Computed values

Compound	Space group	System	Theory	Remark	Cell volume per atom [A^3/atom]	measured
SiTi3	Pm-3n, No. 223	-	r²SCAN	-	15.5	-
Ge7C9	P3m1	-	PET-OMat-S (machine-learned potential)	-	11.6	-
CaGe2Mg5O2	Imm2, No. 44	-	r²SCAN	-	15.9	-
Cu2MgY	Fm-3m, No. 225	-	TM	-	17.7	-
Nb5Mo3	P4/mmm	at 3 GPa	r²SCAN	-	16.8	-
AsCuNaO4	I-4, No. 82	-	r²SCAN	-	13.8	AsCuNaO4 (P21/c): volume 12.06 Å³/atom (293 K, diffraction)
MgMo2O4	Fd-3m	-	GGA-PBEsol	-	10.9	-
ordered Al2Se0.5S2.5	P1, No. 1	-	AM05	-	22.6	-
Ga2La2Sc	Immm, No. 71	-	r²SCAN	-	27.2	-
Rb5KO2Te	P4/mmm	-	HSE	-	38.4	-
Br2ClI3K2Zr	Cm, No. 8	-	HSE	doubtful: this method may have relaxed the cell to another structure than the given one	40.3	-
ReNi5	Cmmm	-	r²SCAN	-	11.1	-
Cd3O5Sr2	Cmmm, No. 65	-	GGA-PBEsol	-	15.7	-
Sr6ZrO8	Fm-3m	-	HSE	-	17.4	-
AuCMnSc2	P4/mmm, No. 123	at 2 GPa	GGA-PBEsol	not the ground state	14.7	-
Ta2Al3	P4/m	-	rSCAN	-	16.2	-
MoRh2Zn	P4/mmm, No. 123	-	HSE	-	13.8	-
As3GaIn3P	R3m, No. 160	-	GGA-PBEsol	-	26.1	-
CuSbZn	Cmcm, No. 63	-	r2SCAN+rVV10	-	19.0	-
Al4As2GaSb3	R3m, No. 160	-	GGA-PBEsol	-	26.6	-
LiTe2V	P6_3/mmc, No. 194	+2% biaxial strain in the (0001) plane	B1WC	-	21.1	-
Ni2Sc2Sn	Immm, No. 71	-	vdW-DF2	-	18.5	Ni2Sc2Sn (P4/mbm): volume 17.00 Å³/atom (diffraction)
PdPtSn	C2/m, No. 12	-	PET-OMat-S (machine-learned potential)	-	17.6	-
BiSbSc2	P6_3/mmc, No. 194	-	PET-OMat-S (machine-learned potential)	-	26.8	-